Simulation summary

When MnPt in P4/mmm is calculated with revPBE+D3, the volume is 14.0 Å³/atom. Experimentally, MnPt (P4/mmm) has a volume of 14.66 Å³/atom (diffraction).

We ran r2SCAN+D4 on DyVO4 in I41/amd and found that its formation energy is -3.36 eV/atom.

We ran HSE06 hybrid DFT on mercury indium selenide in I-4, no. 82 and found that its calculated least direct gap is 1.50 eV. In experiments on it, the band gap is 1.45 eV.

We ran rev-vdW-DF2 on high-temperature germanium(IV) sulfide and found that its formation energy is -0.33 eV/atom. Experiment gives it a formation enthalpy of -125 kJ/mol (at 298 K, by fluorine bomb calorimetry).

When chalcopyrite cadmium germanium arsenide in I-42d, no. 122 is calculated with HSE06+D3, the lattice constant a is 5.902 Å and the lattice constant c is 11.139 Å. In experiments on it, a = 5.943, c = 11.217 Å (tetragonal).

We ran B3LYP on Ni3Ti-type Pd3Ti and found that its formation energy is -0.71 eV/atom. Experimentally, it has a formation enthalpy of -260 kJ/mol (powder, direct synthesis calorimetry).

We ran rev-vdW-DF2 on B2 ScCu in Pm-3m and found that its formation energy is -0.31 eV/atom.

When rocksalt vanadium mononitride is calculated with DFT (PBEsol), the longitudinal speed of sound is 9.48 km/s, the transverse speed of sound is 5.17 km/s and the Debye temperature is 835 K. In experiments on it, the Debye temperature is 527 K (NaCl type, 298 K, diffraction, X-ray Debye-Waller factors).

We ran RPBE on monoclinic chlorate of potash and found that its lattice constant a is 4.939 Å, its lattice constant b is 5.920 Å, its lattice constant c is 7.841 Å and its cell angle β is 111.91 degrees. In the lab, it shows a = 4.657, b = 5.591, c = 7.099 Å (single crystal, single-crystal X-ray diffraction, on the paper's own axes).

We ran OFR2 on PtS in P42/mmc and found that its calculated band gap is 0.56 eV. In experiments on it, the band gap is 0.64 eV (tetragonal, B17, polycrystal, thermal gap, p-type).

When thorium monosilicide in Pnma, no. 62 is calculated with AM05, the lattice constant a is 7.905 Å, the lattice constant b is 4.069 Å and the lattice constant c is 5.832 Å. Experiment gives it a = 7.88, b = 4.15, c = 5.89 Å (diffraction, on the paper's own axes).

We ran evGW0 on antimony telluroiodide in C2/m, no. 12 (on the r2SCAN+rVV10 structure) and found that its calculated least direct gap is 1.88 eV.

When orthorhombic yttrium trifluoride is calculated with BLYP, the lattice constant a is 6.207 Å, the lattice constant b is 6.979 Å and the lattice constant c is 4.956 Å. Measurements on YF3 (Pnma) find a = 6.353, b = 6.85, c = 4.393 Å (diffraction, on the paper's own axes).

We ran r2SCANh on BaGa2O8Si2 in C2/c, no. 15 and found that its formation energy is -2.81 eV/atom.

When BiSbTeSe2 in R3m is calculated with B3LYP (remark: it relaxed far from the starting structure), the volume is 45.5 Å³/atom.

We ran r2SCANh on rock-salt RbCl in Fm-3m and found that its highest phonon at Γ with LO-TO splitting is 173 cm⁻¹ and its LO phonon at Γ is 173 cm⁻¹. When it is measured, the zone-centre LO phonon is 173 cm⁻¹ (NaCl structure, 80 K, inelastic neutron scattering).

We ran OFR2 on zincblende zinc telluride and found that its TO phonon at Γ is 181 cm⁻¹. Experimentally, ZnTe (F-43m) has a zone-centre TO phonon of 177 cm⁻¹ (300 K).

We ran optB86b-vdW on manganosite (manganese monoxide) and found that its spin moment of Mn is 4.02 μB. In the lab, MnO (Fm-3m) shows an ordered moment of 4.79 μB (for Mn).

When lithium gallium sulfide in Pna21, no. 33 is calculated with B3LYP, the formation energy is -1.23 eV/atom.

When delafossite CuLaO2 is calculated with vdW-DF3-opt2, the volume is 18.0 Å³/atom. Measurements on it find a volume of 18.10 Å³/atom (diffraction).

We ran B3LYP on NbIr in P4/mmm and found that its isotropic shear modulus is 97.3 GPa, its isotropic Young's modulus is 260 GPa, its isotropic Poisson's ratio is 0.334, its elastic constant C11 is 423 GPa, its elastic constant C12 is 167 GPa and its elastic constant C13 is 176 GPa. When it is measured, the Young's modulus is 268 GPa (L1_0).

When Nowotny–Juza lithium zinc nitride is calculated with SCAN, the volume is 9.5 Å³/atom. In the lab, it shows a volume of 9.67 Å³/atom (diffraction).

We ran DFT (PBE) on O21Se6Sr4V2 in Fdd2, no. 43 and found that its lattice constant a is 12.248 Å, its lattice constant b is 26.130 Å and its lattice constant c is 13.287 Å. When it is measured, a = 12.158, b = 25.161 Å (single crystal, 296 K, single-crystal X-ray diffraction, on the paper's own axes).

When antimony selenoiodide in Pnma, no. 62 is calculated with DFT (PBEsol) (remark: the highest of several in any direction), the LO phonon at Γ is 211 cm⁻¹.

When diaspore (aluminium oxyhydroxide) in Pnma, no. 62 is calculated with SCAN, the calculated least direct gap is 6.62 eV.

We ran optB88-vdW on tricobalt tetrasulfide in Fd-3m, no. 227 (remark: in its own antiferromagnetic order) and found that its net magnetic moment is 0.00 μB/atom.

We ran HSEsol on EuPd2Si2 in I4/mmm and found that its spin moment of Eu is 6.87 μB.

When lanthanum orthoferrite (LaFeO3) is calculated with r2SCAN meta-GGA, the lattice constant a is 5.577 Å, the lattice constant b is 7.851 Å and the lattice constant c is 5.546 Å. In experiments on it, a = 3.92 Å (perovskite, on the paper's own axes).

We ran r2SCAN+D3 on EuOs4Sb12 in Im-3, no. 204 and found that its spin moment of Eu is 6.86 μB and its spin moment of Os is 0.13 μB.

We ran revPBE+D3 on osmium in P63/mmc, no. 194 and found that its lattice constant a is 2.728 Å and its lattice constant c is 4.312 Å. When Os (P63/mmc) is measured, a = 2.73, c = 4.31 Å.

When tetragonal RDP is calculated with optB86b-vdW, the volume is 12.9 Å³/atom. Experiment gives RbH2PO4 (Fdd2) a volume of 13.04 Å³/atom (diffraction).

We ran DFT-LDA on zero-dimensional perovskite Cs4PbBr6 in R-3c and found that its formation energy is -1.59 eV/atom.